## Rb₂ZrClI₃Br₂ in Cm
PET-OMat-S (machine-learned potential) results
volume: 42.1 Å³/atom

## magnesium palladium telluride (MgPdTe) in F4̄3m
rVV10 results
volume: 22.6 Å³/atom

## Hf₂PbC MAX phase, biaxial ε∥ = +1.5%, (0001) plane
PET-MAD-S 1.6 (machine-learned potential) results
volume: 18.3 Å³/atom

## SiO₂ in C222₁, under 4 GPa
BKS (force field) results
volume: 13.0 Å³/atom
experimental value: SiO2 (C2221) at ambient pressure: volume 15.08 Å³/atom (diffraction)

## Pb2CaBiBr2Cl in P4/mmm
HSE06 results
volume: 35.3 Å³/atom

## Rb2CdF2Br2 in I4/mmm
PBEsol results
volume: 25.1 Å³/atom

## Sr₂Fe₂OS₂Cl₂ in I4/mmm
PBEsol results
volume: 18.5 Å³/atom

## Hf4Au4InGa3 in P-43m, at 1 GPa
PBEsol results
volume: 20.1 Å³/atom

## ZrV5Au2 in P-4m2
HSE06 results
volume: 15.3 Å³/atom

## CuPd₂Sn intermetallic in Fm3̄m
PBEsol results
volume: 15.1 Å³/atom

## AgPS in Pnma, -1.2% biaxial strain in the (001) plane
PET-OMAD-S (machine-learned potential) results
volume: 19.9 Å³/atom

## La₂O₂S in Pnnm
OFR2 results
volume: 19.3 Å³/atom
experimental value: La2O2S (P-3m1): volume 19.70 Å³/atom (diffraction)

## PtTe2 in P-3m1
vdW-DF3-opt2 results
volume: 25.1 Å³/atom
experimental value: volume 24.43 Å³/atom (diffraction)

## CoPd₅ intermetallic in P6̄2m, biaxial ε∥ = +2.25%, (101̄0) plane
PET-OMat-S (machine-learned potential) results
volume: 15.1 Å³/atom

## barium indium lead oxide (BaIn₂PbO₆) in R3̄
r2SCAN results
volume: 17.6 Å³/atom

## ordered Sr₀.₅Ca₀.₅F₂ in Cmmm
r2SCAN+SOC results
volume: 17.6 Å³/atom

## lanthanum iridium phosphide (LaIrP) in I4₁md
r2SCAN results
volume: 20.6 Å³/atom

## Rh₃ZnGa₂ intermetallic in P4/mmm
BEEF-vdW results
volume: 14.0 Å³/atom

## zirconium antimonide (Zr₃Sb₂) in R3̄m
MACE-MPA-0 (machine-learned potential) results
volume: 24.8 Å³/atom

## Hg₄ZnSe₂Te₃ in Imm2
Stillinger-Weber (force field) results
volume: 30.2 Å³/atom

## strontium palladium germanide (Sr₂PdGe) in Amm2
PBEsol results
volume: 28.0 Å³/atom

## wurtzite BAs
GFN1-xTB (tight binding) results
volume: 13.1 Å³/atom
experimental value: BAs (F-43m): volume 13.63 Å³/atom (diffraction)

## Nb₂FeNiSn₂ intermetallic in I4̄2d
PET-OMat-S (machine-learned potential) results
volume: 17.9 Å³/atom

## ZrVLi intermetallic in P4/nmm, under 2.5 GPa
LDA results
volume: 16.8 Å³/atom